DFT results

We ran MACE-MPA-0 (machine-learned potential) on Pd3Cu in P63/mmc and found that its volume per atom is 14.8 Å3/atom.
When Sn2Ca2SeS3 in I4/mmm is calculated with PBEsol, the volume per atom is 23.9 Å3/atom.
When MgZr2Sn in I4/mmm is calculated with PBEsol, the volume per atom is 21.0 Å3/atom.
When Mo2AsP in Pmc2_1 is calculated with optB88-vdW, the volume per atom is 16.0 Å3/atom.
We ran PBEsol on Al3NiFe4 in Cmmm and found that its volume per atom is 11.1 Å3/atom.
When SnCdSCl2 in Cmcm is calculated with rev-vdW-DF2, the volume per atom is 24.7 Å3/atom.
We ran LDA on Ga4Al2Te3S3 in Cm and found that its volume per atom is 24.3 Å3/atom.
We ran PET-OMat-S (machine-learned potential) on Ti3Te in Pm-3n and found that its volume per atom is 17.6 Å3/atom.
When Cd4MgO5 in I4/m is calculated with MACE-MPA-0 (machine-learned potential), the volume per atom is 12.9 Å3/atom.
When SnPb3S4 in P2_1/m is calculated with r2SCAN, the volume per atom is 26.5 Å3/atom.
We ran MACE-MPA-0 (machine-learned potential) on Zr3Cu5 in P4/mmm and found that its volume per atom is 16.1 Å3/atom.
Measurements on Pt3Cr (Pm-3m) find a volume of 14.52 Å³/atom (diffraction). When L12 Pt3Cr in Pm-3m is calculated with r2SCAN, the volume per atom is 14.8 Å3/atom.
We ran PET-OMAD-S (machine-learned potential) on Pb2GeTe3 in C2/m and found that its volume per atom is 30.9 Å3/atom.
We ran PET-OMAD-S (machine-learned potential) on GaInZn8Y2 in Immm and found that its volume per atom is 17.2 Å3/atom.
We ran PET-OMat-S (machine-learned potential) on Fe8Pt2NiPd in C2/m and found that its volume per atom is 12.9 Å3/atom.
In experiments on BiInO3 (Pna21), the volume is 13.99 Å³/atom (diffraction). We ran MACE-MPA-0 (machine-learned potential) on BiInO3 in Pna21 and found that its volume per atom is 14.6 Å3/atom.
When AlInP2 in I-42d is calculated with PBEsol, the volume per atom is 22.7 Å3/atom.
Experiment gives Cd2SnO4 (Pbam) a volume of 12.51 Å³/atom (diffraction). When dicadmium stannate in C2/m is calculated with r2SCAN+rVV10, the volume per atom is 13.1 Å3/atom.
When Si7Ge in Cm is calculated with GFN1-xTB (tight binding), the volume per atom is 22.3 Å3/atom.
When CuZnPt7 in P312 is calculated with SOGGA11, the volume per atom is 14.8 Å3/atom.
We ran PBEsol on Ir4Fe3InO14 in R-3m (remark: not the ground state) and found that its volume per atom is 10.6 Å3/atom.
When BeCd4STe4 in Cm is calculated with PET-OMAD-S (machine-learned potential), the volume per atom is 29.7 Å3/atom.
When Cd2Hg3Te5 in Imm2 is calculated with HSE06, the volume per atom is 35.4 Å3/atom.
When ZrCuAu2Te4 in Fmm2 is calculated with r2SCAN, the volume per atom is 30.4 Å3/atom.